CeZn2GaAl (space group Imm2) by DFT-HSE06 => computed energy gap 0.00 eV
Ge3Si (space group Pmma), +3% biaxial strain in the (010) plane by PET-MAD-S 1.6 (machine-learned potential) => strain energy per atom 18.17 meV/atom, avg. in-plane stress (+ = tension) 4.199 GPa
rhombohedral potassium metaniobate (space group R3m), +1.5% uniaxial strain along [11-20] by DD-r²SCANH => computed minimum direct band gap 5.002 eV
CsKIn2O2 (space group Cm), +3.6% shear strain between [001] and [010] by DFT-HSE06 => computed minimum direct band gap 1.932 eV, strain energy per atom 1.710 meV/atom, shear stress component 0.559 GPa
TiVMo2O6 (space group R3) by vdW-DF-C09 (remark: doubtful) => electronic DOS in a window of about ±0.2 eV centered on the Fermi energy 0.469 states/eV per atom, spin polarisation in the vicinity of the Fermi level -64.66 %, largest single-site spin moment (m_max) 1.438 Bohr magnetons
Li2Ta2SeS3 (space group P3m1), +1.5% uniaxial strain along [1-100] by HISS => computed minimum direct band gap 1.696 eV
PtCd5 (space group P-6m2) by DFT-r2SCAN => electronic DOS in a window of about ±0.2 eV centered on the Fermi energy 0.317 states/eV per atom, unscreened plasma energy averaged over polarisation directions 6.711 eV, ωp (basal plane) 6.274 eV, c-axis Drude plasma frequency 7.509 eV, direction-averaged resistivity scaling figure of merit (ρ0λ) 12.09 10⁻¹⁶ Ω m², ρλ perpendicular to the c-axis 12.12 10⁻¹⁶ Ω m²
beta-chromium heminitride by DFT-PBEsol => average volume per atom 9.3 Å3/atom; vs experiment: volume = 9.97 Å³/atom (diffraction)
BaCuAl2 (space group R-3m), on the lattice of BaPtAl2 by DFT (LDA) => electronic DOS in a window of about ±0.2 eV centered on the Fermi energy 0.800 states/eV per atom, mean magnitude of the group velocity on the Fermi surface 4.024 10⁵ m/s
KAgPtF6 (space group P312) by DD-PBE0 => computed minimum direct band gap 6.906 eV
MgHfF6 (space group C2/m), on the lattice of MgTiF6 by AK13 => one-third of the trace of the high-frequency dielectric tensor 1.935, isotropically averaged refractive index n(λ → ∞) 1.391
TiTa2W3N6 (space group P3m1) by DFT-r2SCAN => electronic DOS in a window of about ±0.4 eV centered on the Fermi energy 0.357 states/eV per atom